Computed values

tetragonal TaCoRh2 [#123]
functional: HISS
remark: without LO-TO splitting
top zone-centre optical mode: 281 cm^-1

rhombohedral Ir4Bi4TeSe3 [#146]
functional: hybrid DFT (HSE06)
remark: without LO-TO splitting
top zone-centre optical mode: 220 cm^-1

PbCd4SeTe4 [I4/mmm]
functional: DFT (PBEsol)
remark: without LO-TO splitting
top zone-centre optical mode: 128 cm^-1

rhombohedral KZn4P3 [#166]
functional: DFT (r2SCAN)
remark: without LO-TO splitting
top zone-centre optical mode: 328 cm^-1

rutile-type zirconium oxide, external pressure of 4 GPa
functional: DFT (r2SCAN)
remark: without LO-TO splitting
top zone-centre optical mode: 800 cm^-1
expt.: ZrO2 (monoclinic, P21/c) at ambient pressure: highest zone-centre phonon = 753 cm⁻¹ (powder, Raman spectroscopy)

K2NiF4-type Rb2MgF4 [I4/mmm], +3% uniaxial strain along [100], other dimensions held
functional: hybrid DFT (HSE06)
remark: without LO-TO splitting
top zone-centre optical mode: 429 cm^-1

rhombohedral CsK2Ag3Sb2 [#166], lattice fixed to that of RbK2Ag3Sb2
functional: DFT (PBEsol)
remark: without LO-TO splitting
top zone-centre optical mode: 210 cm^-1

rhombohedral Al5As2Bi3 [#160], lattice fixed to that of Al5As2Sb3
functional: DFT (r2SCAN)
remark: without LO-TO splitting
top zone-centre optical mode: 380 cm^-1